PBE+D3(BJ) predicts that Mo3ReS5Se3 (P3m1) (+3% uniaxial strain along [1-100]) has a volume of 18.5 Å³/atom.
Measurements on unstrained Ag3Sb (Pmm2) find a volume of 18.93 Å³/atom (diffraction). DFT-LDA predicts that Ag3Sb (Pmm2) (-1.6% uniaxial strain along [100]) has a volume of 18.1 Å³/atom.
PBE+U gives NiLiGe2O6 (C222, #21) a formation energy per atom of -1.79 eV atom⁻¹.
optB88-vdW predicts that a sheet of TiSSe (remark: doubtful) has a work function Φ of 5.60 eV.
In the lab, AlAs (F-43m) shows a bulk modulus of 78.1 GPa. GFN1-xTB (tight binding) predicts that wurtzite AlAs (P63mc) has a bulk elastic modulus of 67 GPa.
Experiment gives GaMo3 (Pm-3n) a volume of 15.11 Å³/atom (300 K, diffraction). r²SCAN predicts that A15 GaMo3 (Pm-3n, #223) has a volume of 15.1 Å³/atom.
MACE-MPA-0 (machine-learned potential) gives AlSc2YN4 (P4/mmm, #123) a volume of 11.9 Å³/atom.
r²SCAN predicts that TaVRu2 (P4/mmm) (-2.25% biaxial strain in the (001) plane) has a DOS near EF (about ±0.2 eV) of 0.734 states/eV per atom, a mean Fermi velocity ⟨vF⟩ of 4.424 10⁵ m/s, an energy relative to the unstrained structure of 17.34 meV/atom and an average in-plane normal stress (+ tensile, − compressive) of -9.029 GPa.